Computed values

With EAM (force field), we obtain for Ag$_{3}$Pt (space group P4/mmm) a volume per atom of 16.1 Å³ per atom.
With DFT (LDA), we obtain for BP (space group P-6m2) (uniaxial strain ε = -1% along [1-100]) a volume per atom of 15.4 Å³ per atom. Measurements on unstrained BP (F-43m) find a volume of 11.77 Å³/atom (diffraction).
Calculations on GaIn$_{2}$PSb$_{2}$ (space group Cm) with DFT (r2SCAN) yield a volume per atom of 29.6 Å³ per atom.
With r2SCAN+rVV10, we obtain for ordered TiS$_{0.4}$Se$_{1.2}$Te$_{0.4}$ (space group P3m1) ((0001) plane strained biaxially by +2%) a volume per atom of 23.2 Å³ per atom.
With DFT-PBEsol, we obtain for CsCuAlF6 (space group C2) a volume per atom of 16.7 Å³ per atom.
With EAM (force field), we obtain for NiCuAg$_{8}$ (space group Cmmm) a volume per atom of 16.2 Å³ per atom.
Calculations on AlGa$_{7}$N$_{5}$As$_{3}$ (space group P3m1) with SOGGA yield a volume per atom of 14.9 Å³ per atom.
With DFT-PBEsol, we obtain for ordered In$_{0.4}$Ga$_{0.4}$Al$_{0.2}$N (space group R3m) a volume per atom of 12.8 Å³ per atom.
With DFT (r2SCAN), we obtain for PtIrW$_{2}$ (space group I4/mmm) a volume per atom of 15.0 Å³ per atom.
With DFT-PBEsol, we obtain for ordered K$_{0.5}$Rb$_{0.5}$HF$_{2}$ (space group I422) (under 2 GPa pressure) a volume per atom of 13.5 Å³ per atom.
With r2SCAN+SOC, we obtain for In2Cu (space group C2/c) a volume per atom of 20.3 Å³ per atom.
Calculations on HgCaC$_{4}$N$_{4}$S$_{4}$ (space group I-4) with r2SCAN+SOC yield a volume per atom of 20.2 Å³ per atom.
With HISS, we obtain for ZrNiCuSi2 (space group I-4m2) (-2.4% uniaxial strain along [100]) a volume per atom of 13.6 Å³ per atom.
With TM, we obtain for InAuS$_{2}$ (space group I-42d) a volume per atom of 23.9 Å³ per atom.
Calculations on Zn$_{3}$CaSr$_{2}$Ba$_{6}$ (space group Cmm2) with DFT (r2SCAN) yield a volume per atom of 45.4 Å³ per atom.
With rVV10, we obtain for Ti2Pt2S6TeSe (space group Cm) a volume per atom of 21.0 Å³ per atom.
With DFT (r2SCAN), we obtain for Ti2Ru (space group P4/mmm) a volume per atom of 15.3 Å³ per atom.
With hybrid DFT (HSE06), we obtain for TiIrRhPb (space group I-4m2) a volume per atom of 16.0 Å³ per atom.
With EAM (force field), we obtain for Mo$_{5}$Ta (space group P2/m) (uniaxial strain ε = +2% along [100]) a volume per atom of 16.1 Å³ per atom.
With DFT (LDA), we obtain for ordered InP$_{0.75}$As$_{0.25}$ (space group P3m1) a volume per atom of 25.2 Å³ per atom.
Calculations on NiAs-type NbS (uniaxial strain ε = -2% along [1-100]) with MACE-MPA-0 (machine-learned potential) yield a volume per atom of 15.6 Å³ per atom. Experimentally, unstrained NbS (P63/mmc) has a volume of 15.42 Å³/atom (diffraction).
With DFT (r2SCAN), we obtain for Al$_{3}$ScInSb$_{5}$ (space group Imm2) a volume per atom of 31.8 Å³ per atom.
Calculations on PtGe (space group P2$_{1}$3) with MACE-MPA-0 (machine-learned potential) yield a volume per atom of 16.6 Å³ per atom. In the lab, PtGe (Pnma) shows a volume of 16.14 Å³/atom (diffraction).
With AM05, we obtain for ζ′-SnAu$_{5}$ a volume per atom of 17.8 Å³ per atom. In experiments on it, the volume is 17.88 Å³/atom (diffraction).